Simulation summary

r²SCAN gives L10 FePt a unit-cell parameter a of 2.730 Å and a lattice constant c of 3.732 Å. In the lab, FePt (P4/mmm) shows a = 2.722, c = 3.7 Å (diffraction).
r²SCAN predicts that N substituting for S (4-fold site) in BaCo2S3 [Cmcm] (1 in 12) has a unit-cell parameter a of 8.623 Å, a cell length b of 11.20 Å, a lattice constant c of 5.213 Å, a mean dopant–neighbour distance over the 4 closest atoms of 1.839 Å and a change in average atomic volume of -3.501 %.
r²SCAN predicts that aluminum-site zinc (site 3 of 4) in monoclinic Ru5Rh2Al7 [P2/m, No. 10] (sublattice concentration 1/14) has a unit-cell parameter a of 6.674 Å, a cell length b of 2.973 Å, a lattice constant c of 9.434 Å, a mean dopant–neighbour distance over the 8 closest atoms of 2.588 Å and a change in average atomic volume of 0.072 %.
r²SCAN gives iridium-site nickel in tetragonal TiIrCoAl [P4mm, No. 99] (sublattice concentration 1/8) a unit-cell parameter a of 3.004 Å, a lattice constant c of 5.811 Å, a mean dopant–neighbour distance over the 14 closest atoms of 2.749 Å and a change in average atomic volume of -0.692 %.
r²SCAN predicts that titanium-site zirconium (site 2 of 3) in rhombohedral Ti7VC4 [R3m, No. 160] (x_Zr = 7.14%) has a unit-cell parameter a of 6.090 Å, a lattice constant c of 14.93 Å, a mean dopant–neighbour distance over the 3 closest atoms of 2.243 Å and a change in average atomic volume of 2.135 %.
r²SCAN gives Ru substituting for Ir in Ti3Ir2Si3 [Cmcm] (1 in 12) a unit-cell parameter a of 3.816 Å, a cell length b of 10.03 Å, a lattice constant c of 12.39 Å, a mean dopant–neighbour distance over the 4 closest atoms of 2.360 Å and a change in average atomic volume of 0.009 %.
HSE06 predicts that Se substituting for O (5-fold site) in Sr2MgTeO6 [C2/m] (1 in 24) has a unit-cell parameter a of 10.00 Å, a cell length b of 5.603 Å, a lattice constant c of 5.639 Å, a mean dopant–neighbour distance over the 2 closest atoms of 2.424 Å and a change in average atomic volume of 5.402 %.
r²SCAN predicts that oxygen-site nitrogen (4-fold site) in monoclinic Ba2LaSbO6 [C2/m, No. 12] (sublattice concentration 1/24) has a unit-cell parameter a of 10.58 Å, a cell length b of 6.132 Å, a lattice constant c of 6.149 Å, a mean separation between the doped site and its nearest neighbour (NN) of 2.044 Å and a change in average atomic volume of 0.551 %.
r²SCAN gives orthorhombic Pt2AgCuAl4 [Pmm2, No. 25] a unit-cell parameter a of 3.864 Å, a cell length b of 3.868 Å, a lattice constant c of 7.902 Å, a density of 9.415 g cm⁻³, a mean nearest-neighbour distance of 2.561 Å and an average distance d_avg from Pt to the 12 nearest atoms of 2.739 Å.
r²SCAN predicts that trigonal HfPd2P2 [P-3m1, No. 164] has a unit-cell parameter a of 3.898 Å and a lattice constant c of 6.203 Å.
HSE06 predicts that AgInS2 [Pna21] has a unit-cell parameter a of 7.067 Å, a cell length b of 8.327 Å, a lattice constant c of 6.746 Å, a density of 4.798 g cm⁻³, a mean nearest-neighbour distance of 2.495 Å and an average distance d_avg from S to the 4 nearest atoms of 2.527 Å. When it is measured, a = 6.997, b = 8.273, c = 6.694 Å (diffraction, on the paper's own axes). When AgInS2 (chalcopyrite, I-42d) is measured, the density is 5 g/cm³ (low-temperature form).
HSE06 gives monoclinic Rb2Zn2OS2 [C2/m, No. 12] a unit-cell parameter a of 12.08 Å, a cell length b of 3.946 Å and a lattice constant c of 7.696 Å.